{"formula": "BPd5", "sg": "P2_1/c, no. 14", "case": "(11-1) surface", "xc": "r2SCAN", "remark": "on (11−1), C next to Pd, O to B and Pd", "final-state energy for CO2 dissociation onto adjacent sites (r2SCAN) [eV]": -0.93}
{"formula": "PmAlO3", "sg": "R-3c", "xc": "HSE06", "remark": "4f levels left out", "calculated energy band gap [eV]": 6.04}
{"formula": "BiClS13Ti6", "sg": "P3, no. 143", "xc": "HSE06+D3", "magnetic moment per atom [Bohr magnetons per atom]": 0.00}
{"formula": "Ni2PdTa", "sg": "I4/mmm, no. 139", "xc": "r2SCAN", "cell volume per atom [Å3/atom]": 13.1}
{"formula": "TeV7", "sg": "F4_132, no. 210", "xc": "r2SCAN", "bulk modulus [GPa]": 185}
{"formula": "Cs2CaH2F2", "sg": "I4/mmm", "xc": "an estimate of Ce³⁺'s light (PBEsol ΔSCF and a learned potential's force constants)", "estimated Stokes shift of the Ce³⁺ emission [eV]": 0.27, "estimated FWHM of each of the two Ce³⁺ emission bands at 300 K [meV]": 260}
{"formula": "Be2CuPt", "sg": "Fm-3m, no. 225", "xc": "MS2", "ρ [g cm⁻³]": 11.03, "N(EF) [per eV per atom]": 0.30}
{"formula": "Ir7Sc", "sg": "Fm-3m, no. 225", "xc": "r2SCAN", "cell volume per atom [Å3/atom]": 14.5}
{"formula": "C9GdHf16MnN36", "sg": "P3, no. 143", "xc": "r2SCAN", "modulus of rigidity [GPa]": 33, "modulus of elasticity [GPa]": 92}
{"formula": "CN4Zr2", "sg": "P-3m1, no. 164", "xc": "r2SCAN", "magnetic moment per atom [Bohr magnetons per atom]": 0.00}
{"formula": "Ca2Hf3O8", "sg": "C2/m, no. 12", "xc": "an estimate of Ce³⁺'s light (PBEsol ΔSCF and a learned potential's force constants, scaled to measurement)", "estimated Ce³⁺ 5d→4f emission energy [eV]": 3.26}
{"formula": "KSe4TmZr", "sg": "P2/c, no. 13", "xc": "r2SCAN+rVV10", "ρ [g cm⁻³]": 4.88, "signed distance to the hull of all other phases (positive above) [meV atom⁻¹]": 10}
{"formula": "Heusler Ru2HfSn", "sg": "Fm-3m", "case": "(331) surface", "xc": "r2SCAN+rVV10", "surface formation energy [J m⁻²]": 2.81}
{"formula": "O25Ti12", "sg": "C2/m, no. 12", "xc": "HSE06", "calculated minimum direct band gap [eV]": 3.89}
{"formula": "GaI4In", "sg": "Pnna, no. 52", "case": "(012) surface", "xc": "r2SCAN+rVV10", "surface formation energy [J m⁻²]": 0.18}
{"formula": "Ga2GeP4Zn", "sg": "I-42m, no. 121", "xc": "derived from HSE06, and from the study of doping limits (r2SCAN, against HSE06's band edges)", "energy difference between the n-type and p-type doping limits [eV]": 1.13}
{"formula": "Ba4O5Sr", "sg": "I4/m, no. 87", "xc": "an optimally tuned hybrid with spin-orbit coupling", "calculated energy band gap [eV]": 4.18}
{"formula": "AgTaO3 (silver tantalate)", "sg": "R-3c, no. 167", "xc": "r2SCAN+rVV10", "modulus of rigidity [GPa]": 79, "modulus of elasticity [GPa]": 210}
{"formula": "AlC2KN4", "sg": "P-4n2, no. 118", "case": "(100) surface", "xc": "r2SCAN", "IP [eV]": 4.68}
{"formula": "Ca6IrSr", "sg": "C2/c, no. 15", "xc": "r2SCAN", "E_f [eV per atom]": -0.16}
{"formula": "Rb3Se17Sn4Y18", "sg": "C2/m, no. 12", "case": "temperature: 1200", "xc": "PET-MAD", "maximum minus minimum axial CTE (300–1200 K, uMLIP MD) [ppm/°C]": 2.4}
{"formula": "N2O4 (dinitrogen tetroxide)", "sg": "P2_1/c, no. 14", "xc": "r2SCAN+rVV10", "energy of the self-trapped hole level above the valence band maximum [eV]": 1.93, "self-trapping energy for holes [eV]": 0.67}
{"formula": "Cu5GaSe8Si2", "sg": "P1, no. 1", "xc": "r2SCANh", "calculated energy band gap [eV]": 0.76}
{"formula": "CuBr", "sg": "Pnma", "case": "interstitial H", "xc": "r2SCAN, against HSE06's band edges", "donor depth below Ec [eV]": 1.60, "defect acceptor level above the valence band edge [eV]": 1.46, "depth of the defect's deepest level from the nearer band edge [eV]": 0.95, "formation energy of interstitial H⁺ with the Fermi level at the valence band maximum [eV]": 0.60}
{"formula": "BaCo2Ni2O8", "sg": "P2/m, no. 10", "xc": "r2SCAN+U+rVV10", "bulk modulus [GPa]": 97}
{"formula": "Y2WO6", "sg": "P42/mnm", "xc": "HSE06", "calculated energy band gap [eV]": 4.11}
{"formula": "tetragonal silicon disulfide", "sg": "I-42d, no. 122", "xc": "r2SCAN+rVV10", "E_f [eV per atom]": -0.75, "observed": "SiS2 (Ibam): formation enthalpy -250.6 kJ/mol (298 K)"}
{"formula": "K7S18Sc15", "sg": "P-3, no. 147", "case": "(0001) surface", "xc": "r2SCAN+rVV10", "surface formation energy [J m⁻²]": 0.14}
{"formula": "O17Se2U2V2", "sg": "P-1, no. 2", "xc": "r2SCAN+rVV10", "cell volume per atom [Å3/atom]": 15.4}
{"formula": "Al2CFe6", "sg": "Fm-3m, no. 225", "xc": "r2SCAN", "E_f [eV per atom]": -0.03}
{"formula": "HfN2Ti", "sg": "R-3m, no. 166", "case": "(10-14) surface", "xc": "r2SCAN", "WF [eV]": 2.35}
{"formula": "SrCa3Ni13", "sg": "R3m", "xc": "r2SCAN", "elongation of the equilibrium crystal habit": 1, "flatness of the equilibrium crystal shape": 2.9, "area fraction of the dominant facet family in the Wulff shape [%]": 60, "mean specific surface energy of the Wulff polyhedron [J m⁻²]": 0.84, "energy of formation of a 5 nm nanocrystal [eV per atom]": 0.131}